DFT results

Ag2GeS3 in Imm2 by DFT-PBEsol -> computed band gap 0.00 eV; vs measured: Ag2GeS3 (Cmc21): band gap = 1.98 eV (optical absorption edge)
BiLa6O6Sb in Cm by DFT-HSE06 -> computed band gap 1.14 eV
AlB4N5 in Imm2 by SCAN -> computed band gap 3.86 eV
rhombohedral Sb2Te3 in R-3m, +3.6% shear strain between [11-20] and [1-100] by HSE06+D3 -> computed band gap 0.25 eV; vs measured: unstrained Sb2Te3 (R-3m): band gap = 0.28 eV
GeMn2Se4 in I-42m by DFT (LDA) -> computed band gap 0.19 eV
cubic bismuth tin oxide by M08-SO -> computed band gap 6.25 eV; vs measured: Bi2Sn2O7 (phase not stated): optical gap = 2.75 eV (Tauc plot, hydrothermal powder, UV-vis diffuse reflectance)
CoGeIrMn in F-43m by r2SCAN-L -> computed band gap 0.00 eV
Br3CoK in P6_3/mmc, ferromagnetic by DFT-HSE06 -> computed band gap 2.49 eV
Li4In2Al2Se3S5 in P1 by AM05 -> computed band gap 2.72 eV
Cs2I6U in Fm-3m by DFT-PBEsol (remark: doubtful) -> computed band gap 0.00 eV
H6RhY in R-3m by DFT-HSE06 -> computed band gap 1.91 eV
AlAs2Ga5Sb4 in C2 by DFT-HSE06 -> computed band gap 0.99 eV
tritin tetraoxide in P2_1/c, ε_[001] = -0.75%, uniaxial by DFT-HSE06 -> computed band gap 2.48 eV; vs measured: Sn3O4 (P21/c): band gap = 2.46 eV (powder, nanostructure, UV-vis diffuse reflectance)
tetragonal triuranium silicide by DFT-HSE06 -> computed band gap 0.00 eV; vs measured: band gap = 0 eV (metallic, no gap)
GaInSSe in Pmn2_1, ε_biax = -2% in the (001) plane by DFT (LDA) -> computed band gap 1.17 eV
CrMnTi2Zr2 in Cmcm by HISS (remark: doubtful: it relaxed to a cell whose proportions differ from the given one's by over 8%) -> computed band gap 0.00 eV